| crystal | symmetry | system | experiment | functional | remark | result |
|---|---|---|---|---|---|---|
| LaAgPb | P6_3mc, #186 | - | - | PET-OMAD-S (machine-learned potential) | - | heat of formation -0.54 eV per atom |
| Ag2CdVTe4 | I-42m, #121 | under uniaxial strain of -0.5% in the [001] direction | - | HSE06 | - | cell volume per atom 32.3 Å^3/atom |
| PtCu5 | P2/m, #10 | - | - | r2SCAN | - | density of states N(E) averaged over approximately E_F ± 0.4 eV 0.305 states/eV per atom |
| Hf2Mo2C3 | I4/mmm, #139 | - | - | r2SCAN | - | ρ_ph(300 K) in the ab plane 53.11 uOhm cm; c-axis ρ_e-ph at 300 K 24.15 uOhm cm; electron-phonon coupling constant λ 0.761; electronic mean free path ℓ at 300 K 3.601 nm |
| Cu2ScAlS4 | I-42m, #121 | - | - | HSE06 | - | cell volume per atom 19.9 Å^3/atom |
| trifluoroarsine | Pna2_1, #33 | - | - | LDA | - | theoretical minimum direct energy gap 5.207 eV |
| I8Br3Cl | P1, #1 | - | - | rVV10 | - | K_0 12 GPa |
| MgAuZn2Se4 | I-42m, #121 | - | - | r²SCAN+SOC | - | cell volume per atom 24.2 Å^3/atom |
| β-NbNO | - | - | NbNO (P21/c): optical gap 2.1 eV (at an unstated temperature, on a film) | MS0 | - | theoretical band gap E_g 1.94 eV |
| Ta3TiC4 | Pmmm, #47 | - | - | WC | - | density of states N(E) averaged over approximately E_F ± 0.2 eV 0.332 states/eV per atom |
| Mo3S4Se2 | P3m1 | - | - | r²SCAN+rVV10 | - | lowest Γ-point phonon frequency excluding acoustic modes (imaginary reported as negative) 22.84 cm^-1 |
| LuInW2O8 | P-3m1, #164 | - | - | HSE06 | - | cell volume per atom 19.7 Å^3/atom |
| HfCuGa | P-6m2, #187 | - | - | HSE06 | - | heat of formation -0.43 eV per atom |
| HfTiNi2W2 | Imm2 | - | - | WC | doubtful: it includes the strain energy of another functional's geometry | energy of mixing ΔE_mix (reference states: HfTiNi4 and HfTiW4, both in space group F-43m) 147.8 meV per atom |
| PdGeTe | Pmn21 | - | - | r2SCAN | - | electron-phonon coupling constant λ 0.282; electronic mean free path ℓ at 300 K 10.86 nm |
| ordered Ga0.5In0.5As0.5Sb0.5 | P3m1, #156 | (11-20)-plane biaxial strain: -0.75% | - | r2SCAN | without LO-TO splitting | ω_max(Γ) 257 cm^-1 |